First-principles data

rhombohedral Al2ZnGeO6 (space group #146), with the lattice vectors of ZnAl2SnO6 | DFT (r2SCAN) | static dielectric constant κ: 15.5
tetragonal Ni2Nb2GeSi (space group #99) | DFT (r2SCAN) | electron-phonon resistivity at 300 K: 29.2 μΩ-cm
orthorhombic ScAsO4 (space group #65) | DFT (PBEsol) (remark: doubtful) | direction-averaged optical dielectric constant: 4.867 | n∞ (orientational average): 2.206
hexagonal Rh6AlSi4 (space group #187) | SOGGA | average volume per atom: 13.6 Å³ per atom
orthorhombic B6NP5 (space group #25) | PET-OMat-S (machine-learned potential) | compression modulus: 169 GPa
rhombohedral Al2PSb (space group #160) | DFT (PBEsol) (remark: without LO-TO splitting) | highest phonon wavenumber at q = 0 (without LO–TO splitting): 414 cm-1
tetragonal CoWZrSi2 (space group #119), biaxially strained by -1.5% in the (110) plane | DFT (r2SCAN) | a-axis lattice constant: 3.735 Å | lattice parameter c: 10.71 Å | calculated density: 8.675 g/cm^3 | mean nearest-neighbor separation: 2.450 Å | distance from zirconium to the closest atom in its first coordination shell: 2.845 Å | longest Zr bond length in the first coordination shell: 2.909 Å
trigonal IrTeCl (space group #156) | HSE06+D3(BJ) | average volume per atom: 22.2 Å³ per atom
tetragonal TaScPb2O6 (space group #123) | MACE-MPA-0 (machine-learned potential) (remark: without LO-TO splitting) | highest phonon wavenumber at q = 0 (without LO–TO splitting): 734 cm-1 [observed: TaScPb2O6 (Fm-3m): highest zone-centre phonon 830 cm⁻¹ (Raman scattering)]
rhombohedral Ta6CN5 (space group #155) | DFT (PBEsol) | ΔEf: -1.18 eV per atom
Al2In2SnO8 (space group C2/m) | PBEsol+D3 | In4SnO8–Al4SnO8 mixing energy (C2/m endmembers as reference): 8.581 meV atom⁻¹
rhombohedral ZrBi2BaO6 (space group #148), P = 1.5 GPa | hybrid DFT (HSE06) | calculated band gap Eg: 3.82 eV
rhombohedral AlIn4P5 (space group #160) | BEEF-vdW | ΔEf: -0.28 eV per atom
tetragonal NaScF4 (space group #123) | DFT (r2SCAN) | calculated band gap Eg: 5.87 eV
tetragonal HgMgSe2 (space group #115), biaxially strained by +1.2% in the (001) plane | DFT (r2SCAN) | average volume per atom: 28.0 Å³ per atom
cubic TaLi3Te4 (space group #215) | rSCAN | calculated minimum vertical band gap: 2.290 eV
tetragonal Pd3W (space group #139), +2% [110] uniaxial strain, lateral dimensions fixed | SCAN | calculated band gap Eg: 0.00 eV
tetragonal Ga4Al2Ca (space group #139) | PET-MAD-S 1.6 (machine-learned potential) | min. optical phonon freq. at Γ (imag. as negative): 27.76 cm-1
tetragonal Al2RhNi (space group #119) | HSEsol | min. optical phonon freq. at Γ (imag. as negative): 134.4 cm-1
trigonal SnSi5 (space group #156) | DFT (r2SCAN) | calculated density: 3.207 g/cm^3 | mean nearest-neighbor separation: 2.388 Å | a-axis lattice constant: 3.978 Å | lattice parameter c: 9.791 Å | mean Sn-site bond distance (CN = 4): 2.532 Å
CuAu I, -2.4% [001] uniaxial strain, lateral dimensions fixed | revTPSS (remark: doubtful) | mean Fermi velocity ⟨vF⟩: 9.575 10⁵ m/s
tetragonal Mo3Nb5 (space group #123), biaxially strained by +1% in the (100) plane | SevenNet-l3i5 (machine-learned potential) | min. optical phonon freq. at Γ (imag. as negative): 46.39 cm-1
cubic Al6CuRh (space group #225) | SCAN (remark: doubtful) | N(E) within ~0.2 eV of EF: 0.369 states/eV per atom
orthorhombic Sr4SbAs (space group #63) | DFT (r2SCAN) | frequency of the highest optical mode at Γ in the computed cell: 163.7 cm-1 | Sr2Sb–Sr2As mixing energy (I4/mmm endmembers as reference): 14.70 meV atom⁻¹